{"formula": "HfPdCu", "sg": "I4mm", "xc": "PBEsol+SOC", "mean density of states in a window of roughly ±0.2 eV centred on E_F [states/eV per atom]": 0.408}
{"formula": "Co4InSn2Sb", "sg": "I4/mmm", "xc": "HSE06", "calculated bandgap energy [eV]": 0.00}
{"formula": "VGe2", "sg": "I4/mmm", "xc": "r²SCAN", "second-order elastic constant C13 [GPa]": 74.81, "second-order elastic constant C33 [GPa]": 294.5, "second-order elastic constant C44 [GPa]": 151.0, "Poisson's ratio (Voigt–Reuss–Hill average)": 0.187, "longitudinal wave velocity of the polycrystalline aggregate [km/s]": 6.293, "polycrystalline transverse sound velocity [km/s]": 3.906}
{"formula": "RhSn2", "sg": "I4/mcm", "xc": "LAK", "mean density of states in a window of roughly ±0.2 eV centred on E_F [states/eV per atom]": 0.383}
{"formula": "PdNi3", "sg": "I4/mmm", "xc": "PET-OMat-S (machine-learned potential)", "formation energy from the elements [eV/atom]": 0.03}
{"formula": "GdPtAl4Ge2", "sg": "R-3m", "xc": "r²SCAN", "total magnetic moment per atom [μ_B/atom]": 0.89}
{"formula": "HfRh5", "sg": "Cmmm", "xc": "PET-OMAD-S (machine-learned potential)", "volume per atom [A^3/atom]": 14.3}
{"formula": "Os2PO5", "sg": "I4_1/amd", "xc": "CHGNet 0.3.0 (machine-learned potential)", "volume per atom [A^3/atom]": 11.8}
{"formula": "Co6Sn5Al", "sg": "Cmmm", "case": "biaxially strained by +1.2% in the (010) plane", "xc": "PBEsol", "total magnetic moment per atom [μ_B/atom]": 0.32}
{"formula": "CsAgAu2Se2", "sg": "C2/m", "case": "biaxially strained by +0.8% in the (001) plane", "xc": "r²SCAN", "volume per atom [A^3/atom]": 32.2}
{"formula": "alpha-Mg2V2O7", "sg": "P21/c", "case": "-3% uniaxial strain along [010], other dimensions held", "xc": "HSE06", "mean nearest-neighbour distance [Å]": 1.737, "minimum first-shell distance around Mg [Å]": 1.987, "longest Mg–neighbour distance in the first coordination sphere [Å]": 2.165}
{"formula": "HfZr2Se6", "sg": "P-31c", "xc": "SG4", "remark": "doubtful", "ε_∞ (isotropic average)": 12.60, "directionally averaged long-wavelength refractive index": 3.550}
{"formula": "Ag2AuAl", "sg": "P4/mmm", "xc": "PBEsol", "mean density of states in a window of roughly ±0.2 eV centred on E_F [states/eV per atom]": 0.288, "average electron speed at the Fermi level [10⁵ m/s]": 9.383, "VRH shear modulus G [GPa]": 31.52, "isotropic Young's modulus in the Voigt–Reuss–Hill (VRH) scheme [GPa]": 87.37, "second-order elastic constant C11 [GPa]": 180.1, "second-order elastic constant C12 [GPa]": 90.26}
{"formula": "VHfTaS6", "sg": "R-3", "case": "R-3 order with 0% unlike pairs", "xc": "r²SCAN+D3(BJ)", "volume per atom [A^3/atom]": 19.8}
{"formula": "In4NPSb2", "sg": "R3m", "case": "-1.5% biaxial strain in the (0001) plane", "xc": "r²SCAN", "volume per atom [A^3/atom]": 26.9}
{"formula": "HfZr7C4N", "sg": "R3m", "xc": "MACE-MPA-0 (machine-learned potential)", "formation energy from the elements [eV/atom]": -0.88}
{"formula": "K2O", "sg": "Pnma", "xc": "AM05", "calculated E_g (direct) [eV]": 2.357}
{"formula": "rhombohedral LaGaO3", "case": "P = 1.5 GPa", "xc": "PBEsol", "volume per atom [A^3/atom]": 11.6, "experimental value": "LaGaO3 (R-3c) at ambient pressure: volume 11.91 Å³/atom (diffraction)"}
{"formula": "In2Ga5Bi7", "sg": "R3m", "xc": "MACE-MPA-0 (machine-learned potential)", "lowest zone-center optical phonon frequency (negative if imaginary) [cm⁻¹]": 13.78}
{"formula": "Mn3Fe2Co2", "sg": "Fmmm", "xc": "PET-OMat-S (machine-learned potential)", "lowest zone-center optical phonon frequency (negative if imaginary) [cm⁻¹]": 37.44}
{"formula": "CdMnTe2", "sg": "Cm", "case": "biaxially strained by +2% in the (001) plane", "xc": "PBEsol", "remark": "doubtful", "direction-averaged hole mass m_h (harmonic mean) [mₑ]": 0.369}
{"formula": "HfGeS4", "sg": "I4_1/a", "xc": "GW (G₀W₀@r²SCAN)", "calculated bandgap energy [eV]": 1.07}
{"formula": "CrCdO6I", "sg": "P-31c", "case": "ferromagnetic (0001) sheets with alternating magnetization", "xc": "PBEsol", "energy relative to the FM-initialized state [meV per Cr atom]": 0.26}
{"formula": "BeAg2GeS4", "sg": "I-4", "xc": "PET-OMat-S (machine-learned potential)", "lowest zone-center optical phonon frequency (negative if imaginary) [cm⁻¹]": 38.32}